When Sc4AsTeSeS [Imma] (Imma order with 50% unlike pairs) is calculated with r²SCAN, the volume is 20.9 Å³/atom.
We ran r²SCAN on As4 B3 Bi2 Ga3 [P3m1] (+4.5% uniaxial strain along [11-20]) and found that its volume is 21.2 Å³/atom.
We ran PBEsol on CoPt7 [I4/mmm] (+1.6% biaxial strain in the (001) plane) and found that its volume is 14.7 Å³/atom.
We ran r²SCAN on Ba8 Ge1 P8 Sn3 [P1] and found that its volume is 31.6 Å³/atom.
We ran WC on Hg2 Mg1 Te3 [Cc] and found that its volume is 35.1 Å³/atom.
We ran PBEsol on N1 Sc3 [R-3c] and found that its volume is 17.5 Å³/atom.
We ran r²SCAN on indium monobismuthide [P21/m] and found that its volume is 30.2 Å³/atom. When InBi (P4/nmm) is measured, the volume is 29.88 Å³/atom (diffraction).
When As2O3 [R3m] (-2% uniaxial strain along [1-100]) is calculated with rVV10 (remark: doubtful: it relaxed to a cell whose proportions differ from the given one's by over 8%), the volume is 17.9 Å³/atom. Measurements on unstrained As2O3 (P21/c) find a volume of 15.41 Å³/atom (diffraction).
When Al1 Cu1 Ti2 [Pmmm] (at 8 GPa) is calculated with PET-MAD-S 1.6 (machine-learned potential), the volume is 14.0 Å³/atom.
When Sc3IrRhPb [P4mm] is calculated with PBEsol, the volume is 18.8 Å³/atom.
When Al1 P1 S1 Si1 [P3m1] is calculated with LDA, the volume is 20.5 Å³/atom.
We ran PBEsol on Ba1 Ca2 Ga4 [Immm] and found that its volume is 26.8 Å³/atom.
When B2 VRu (at 12 GPa) is calculated with HSE06, the volume is 12.6 Å³/atom. Measurements on VRu (Pm-3m) at ambient pressure find a volume of 13.50 Å³/atom (diffraction).
When Cd4 Hg2 S3 Se3 [P3m1] (at 1 GPa) is calculated with PBEsol, the volume is 26.2 Å³/atom.
We ran PET-OMat-S (machine-learned potential) on Ba2 Ga1 Mg4 Sn3 [P-4m2] and found that its volume is 29.1 Å³/atom.
We ran PBEsol on Al3 Cu1 Li1 Ni1 Zr3 [P-62c] and found that its volume is 16.3 Å³/atom.
When Ga5N3PAs [Imm2] is calculated with r²SCAN, the volume is 14.9 Å³/atom.
When Pd2 Ta1 [Immm] is calculated with HSE06, the volume is 15.5 Å³/atom. Measurements on it find a volume of 15.36 Å³/atom (diffraction).
When C6H17PN2O5 [P-1] is calculated with HSE06+D3, the volume is 7.8 Å³/atom.
We ran rVV10 on C8H6Br4 [P-1] and found that its volume is 14.3 Å³/atom. Measurements on it find a volume of 14.70 Å³/atom (100 K, diffraction).
When Ca3 O6 Sc2 [I4/mmm] is calculated with MACE-MPA-0 (machine-learned potential), the volume is 14.2 Å³/atom.
We ran rev-vdW-DF2 on ordered In0.625Ga0.375Se [P3m1] (-1% uniaxial strain along [11-20]) and found that its volume is 27.9 Å³/atom.
We ran r²SCAN on Ge3 Mo4 W1 [I4/mcm] and found that its volume is 15.1 Å³/atom.
We ran PBEsol on HfNb2Si3Ge3 [C2] and found that its volume is 15.5 Å³/atom.